According to DFT (r2SCAN), Al<sub>3</sub>NPSb (Cm) has a volume of 18.6 Å3/atom.

According to hybrid DFT (HSE06), Mg<sub>2</sub>Y<sub>2</sub>CuAu<sub>3</sub> (I4mm) has a formation energy from the elements of -0.59 eV/atom.

According to PET-OMat-S+D3(BJ) (machine-learned potential), NaBaAs (F-43m) has a volume of 34.1 Å3/atom.

According to hybrid DFT (HSE06), TiPdPtIn (F-43m) has a volume of 16.4 Å3/atom.

According to DFT-PBEsol, CuAgMnSiTe<sub>4</sub> (I-4) has a formation energy from the elements of -0.01 eV/atom.

According to rVV10, WTa2S5Te (P3m1) has a volume of 20.5 Å3/atom.

According to MACE-MPA-0 (machine-learned potential), ordered Ga<sub>0.5</sub>Al<sub>0.5</sub>N (Pmc2<sub>1</sub>) (biaxially strained by -3% in the (001) plane) has a strain energy per atom of 28.28 meV atom⁻¹ and an average in-plane stress (tensile positive) of -14.41 GPa.

According to hybrid DFT (HSE06), WRh3 (I4/mmm) (at 5 GPa) (remark: without LO-TO splitting) has a maximum zone-center phonon frequency (no LO-TO splitting) of 221 cm-1.

According to MACE-MPA-0 (machine-learned potential), CaAg (Cmcm) has a volume of 27.4 Å3/atom. In the lab, it shows a volume of 27.22 Å³/atom (diffraction).

At the DFT-PBEsol level, Ag2Al (Cmc21) shows a minimum optical phonon frequency ω<sub>min</sub> at the Γ point (imaginary modes negative) of 66.36 cm-1.

At the DFT (r2SCAN) level, MgNb<sub>2</sub>Ni<sub>3</sub> (P4/mmm) shows a volume of 13.9 Å3/atom.

At the DFT (r2SCAN) level, BGaAlP<sub>3</sub> (P3m1) shows a formation energy from the elements of -0.34 eV/atom.